Calculated properties

When Te_S in YTlSSe (P6₃mc, #186) (1 in 8) is calculated with rev-vdW-DF2, the calculated width of the largest electronic gap close to EF is 1.286 eV and the calculated E_LUMO − E_HOMO is 1.286 eV.

We ran optB88-vdW on Ga substituting for Ti in CsNaTiO3 (Cmcm) (1 in 8) and found that its calculated width of the largest electronic gap close to EF is 3.382 eV and its calculated E_LUMO − E_HOMO is 0.000 eV.

When Mg_In (next to 3 P and 1 Sb) in In₃Al₃P₅Sb (Pm, #6) (1 in 6) is calculated with HSE06 hybrid DFT (remark: doubtful), the calculated width of the largest electronic gap close to EF is 0.533 eV.

Experimentally, undoped CaMoO4 (I41/a) has a band gap of 4.76 eV (single crystal, optical absorption edge). We ran HSE06 hybrid DFT on W_Mo in powellite (CaMoO₄) (1 in 8) and found that its calculated width of the largest electronic gap close to EF is 4.918 eV and its calculated E_LUMO − E_HOMO is 4.918 eV.

We ran r2SCAN meta-GGA on Pd substituting for Al in Al6Ge5 (R-3c) (1 in 24) and found that its calculated width of the largest electronic gap close to EF is 0.214 eV and its calculated E_LUMO − E_HOMO is 0.000 eV.

In experiments on undoped Mg3V2O8 (Cmce), the optical gap is 3.85 eV (fundamental absorption boundary, optical absorption). When P_O (3-fold site) in Mg₃V₂O₈ (R3̄m, #166) (1 in 32) is calculated with PBEsol0, the calculated width of the largest electronic gap close to EF is 2.187 eV, the calculated E_LUMO − E_HOMO is 2.187 eV, the total spin magnetic moment of the cell is 1 μ_B and the largest atomic spin magnetic moment is 0.315 μ_B.

When I_Se (site 1 of 2) in ordered PbS₀.₆₂₅Se₀.₃₇₅ (P1̄, #2) (1 in 6) is calculated with r2SCAN meta-GGA, the calculated width of the largest electronic gap close to EF is 0.615 eV and the calculated E_LUMO − E_HOMO is 0.000 eV.

When Mg2In3GaO8 (R-3m) is calculated with HSE06 hybrid DFT, the calculated width of the largest electronic gap close to EF is 3.632 eV and the calculated E_LUMO − E_HOMO is 3.632 eV.